Computed values

Pa3Ge in Pm-3m
functional: DFT-r2SCAN
compression modulus: 114 GPa

Rb2Ga2Se3 in C2/m
functional: r²SCAN+rVV10
magnetic moment per atom: 0.00 μ_B/atom

3R-InSe
functional: r²SCAN+rVV10
compression modulus: 28 GPa
lab value: bulk modulus = 35 GPa (3-layer polytype, ultrasonic measurement)

MoCrP2 in P63/mmc
functional: DFT-r2SCAN
compression modulus: 137 GPa

CdIn4As4Se in R3m, magnesium interstitial
functional: the study of a defect (r²SCAN+rVV10, against HSE06's band edges)
E_form (mid-gap Fermi level, growth conditions favoring the defect): 0.70 eV
interstitial E_f at EF = Eg/2 (elemental chemical potential): -0.79 eV

LaCuSe2 in P3m1
functional: DFT-r2SCAN
computed energy gap: 1.61 eV

TiO(SO4) in P212121
functional: an optimally tuned hybrid
computed energy gap: 4.86 eV

Gd3InO in Pm-3m, (111) surface
functional: DFT-r2SCAN
surface formation energy: 1.06 J/m²

CdAlSbTe in R3m
functional: r²SCAN+rVV10
magnetic moment per atom: 0.00 μ_B/atom

Mn2Ga2Ge in C2/m
functional: DFT-r2SCAN
volume: 15.8 Å³ per atom

Zn(BF4)F in C2/c
functional: DFT-HSE06
computed minimum direct band gap: 7.84 eV

Pt3Si in C2/m
functional: DFT-r2SCAN
computed energy gap: 0.00 eV